Formula & Space group & System & Functional & Remark & Result & measured \\
\hline
Na$_{2}$LaBiS$_{4}$ & P2/m & - & HSE06 hybrid DFT & - & computed band gap 2.5 eV & - \\
yttrium oxide & C2/m & - & r2SCAN meta-GGA & - & mean electronic relative permittivity 4.111; long-wavelength refractive index (mean over directions) 2.028 & Y2O3 (Ia-3): electronic permittivity = 3.64, refractive index = 1.87 (at 5000 nm) \\
Hf$_{2}$ZrTaN$_{4}$ & Pmm2 & - & DFT-LDA & doubtful: it includes the strain energy of another functional's geometry & energy of formation -1.9 eV per atom & - \\
lanthanum cobaltite & Imma & - & r2SCAN meta-GGA & without LO-TO splitting & top optical phonon 683 cm⁻¹ & LaCoO3 (R-3c): highest zone-centre phonon = 677 cm⁻¹ (Raman) \\
W$_{2}$MnCr$_{3}$ & Amm2 & - & MACE-MPA-0 (machine-learned potential) & - & shear modulus (Hill average) 99.98 GPa; Young's modulus (Hill average) 265.2 GPa; Poisson's ratio (Hill average) 0.326; longitudinal speed of sound in a polycrystal 5.670 km/s; transverse speed of sound in a polycrystal 2.881 km/s; elastic Debye temperature 405.8 K & - \\
La2Zr2O5Te2 & I4/mmm & at 6 GPa & r²SCANh+SOC & - & computed band gap 1.3 eV & - \\
tetragonal SrC2 & I4/mmm & -2.4% biaxial strain in the (110) plane & SevenNet-l3i5 (machine-learned potential) & - & energy relative to the unstrained cell 10.27 meV/atom; mean in-plane stress, positive in tension -3.735 GPa & - \\
Zr2WS2Se4 & P3m1 & - & HSE06 hybrid DFT & - & computed band gap 0.0 eV & - \\